| Compound | Symmetry | Case | Method | Result | experiment |
|---|---|---|---|---|---|
| AlB3P3As | Pm | - | SG4 | lowest optical phonon at the zone centre (negative if imaginary) 22.06 cm⁻¹ | - |
| HfZr2Co3Zn3In3 | Imm2 | +1% biaxial strain parallel to (001) | PET-MAD-S 1.6 (machine-learned potential) | energy relative to the unstrained cell 1.450 meV/atom; mean in-plane stress, positive in tension 1.445 GPa | - |
| CuSiAsS | R3m | - | PET-OMAD-S (machine-learned potential) | elastic constant C44 30.90 GPa; Poisson's ratio (Hill average) 0.301; longitudinal speed of sound in a polycrystal 5.487 km/s; transverse speed of sound in a polycrystal 2.927 km/s; elastic Debye temperature 366.6 K | - |
| ordered Ga0.75Al0.25N | R3m | - | revPBE0 | calculated smallest direct gap 4.173 eV | Ga0.75Al0.25N (alloy, P63mc): band gap 3.95 eV (film, 106 nm, 300 K, spectroscopic ellipsometry) |
| IrGe | P213 | - | DFT (PBEsol) | volume 14 Å³ per atom | IrGe (Pnma): volume 15.37 Å³/atom (diffraction) |
| NaLi2TaO4 | C2/m | - | SevenNet-l3i5 (machine-learned potential) | volume 11 Å³ per atom | - |
| MgTaNi2 | Fm-3m | on the lattice of MgTaRu2 | DFT-LDA | net magnetic moment 0.0 μB per atom | - |
| BaSrCa2Sb2O | I4mm | -1.2% biaxial strain in the (001) plane | SevenNet-0 (machine-learned potential) | volume 30 Å³ per atom | - |